Calculated properties

Calculations on β-TeO3 with SevenNet-l3i5 (machine-learned potential) yield an atomic volume of 12 Å^3/atom. As measured, TeO3 (R-3c) has a volume of 11.35 Å³/atom (diffraction).
Calculations on HgNiC4N4S4 (space group I-4) with r2SCAN meta-GGA yield an atomic volume of 21 Å^3/atom.
Calculations on Cs3RbNa2BiAs (space group P3m1) with DFT (PBEsol) yield an atomic volume of 41 Å^3/atom.
With SevenNet-0+D3(BJ) (machine-learned potential), we obtain for HgAsSb (space group P3m1, trigonal) (+1% biaxial strain in the (0001) plane) an atomic volume of 25 Å^3/atom.
Calculations on Rb3VCO8 (space group Cm, monoclinic) with PET-MAD-S 1.6 (machine-learned potential) yield an atomic volume of 17 Å^3/atom.
Calculations on MgZnBi4Se8 (magnesium zinc bismuth selenide) (space group R3m, rhombohedral) with DFT (PBEsol) yield an atomic volume of 29 Å^3/atom.
Calculations on rhombohedral BS with BEEF-vdW yield an atomic volume of 15 Å^3/atom.
With r2SCAN meta-GGA, we obtain for BaCu2Si (barium copper silicide) (space group R3m, rhombohedral) an atomic volume of 22 Å^3/atom.
With MACE-MPA-0 (machine-learned potential), we obtain for PbSnMgTe3 (lead tin magnesium telluride) (space group C2, monoclinic) an atomic volume of 32 Å^3/atom.
Calculations on Ca2LaYCu2Se6 (space group Pm, monoclinic) with HSE06 hybrid DFT yield an atomic volume of 25 Å^3/atom.
Calculations on CaBi2Ta2O9 (calcium bismuth tantalum oxide) (space group I4/mmm, tetragonal) with DFT (PBEsol) yield an atomic volume of 13 Å^3/atom. In experiments on CaBi2Ta2O9 (Cmc21), the volume is 13.21 Å³/atom (diffraction).
Calculations on ilmenite-type LiNbO3 (space group R-3, rhombohedral) (+0.75% uniaxial strain along [1-100]) with r2SCAN meta-GGA yield an atomic volume of 11 Å^3/atom. In experiments on unstrained LiNbO3 (R-3), the volume is 11.26 Å³/atom (diffraction).